Calculated properties

Formula	Symmetry	Case	Theory	Remark	Magnetic moment [μB/atom]	experimental value
MgCd2MnS4	Pm	+5.4% shear strain between [100] and [001]	DFT-PBEsol	-	0.62	-
CoNi$_2$Cu	P2/m	-1.2% biaxial strain in the (010) plane	DFT (LDA)	-	0.70	-
ScTaFe$_4$	P$\bar{6}$m2	spins ferromagnetic	DFT-PBEsol	doubtful	0.84	-
TiFeO3	R3c	+2.25% biaxial strain in the (0001) plane	DFT (LDA)	-	0.80	-
manganese bismuth (MnBi)	P6$_3$/mmc	-0.75% biaxial strain in the (11-20) plane	AM05	-	1.69	MnBi (P63/mmc): net moment = 2.05 μB/atom (at 5 K, by magnetometry, on a single crystal)
KLiCrCl$_6$	F$\bar{4}$3m	-	DFT-PBEsol	-	0.22	-
Fe4Co3Ni	Cmmm	+1.5% uniaxial strain along [010]	DFT-PBEsol	-	2.15	-
Sc$_2$CoNbO$_6$	C2/m	-	DFT-PBE	-	0.20	-
GaVCSn	P3m1	-	DFT (LDA)	-	0.06	-
Ba$_2$ZrVS$_6$	P$\bar{3}$m1	+0.75% biaxial strain in the (11-20) plane	DFT-PBE	-	0.06	-
Fe2Co3Ag3	P4mm	+2.4% uniaxial strain along [100]	AM05	-	1.34	-
VTe2	Pa-3	-	DFT-r2SCAN	-	1.00	-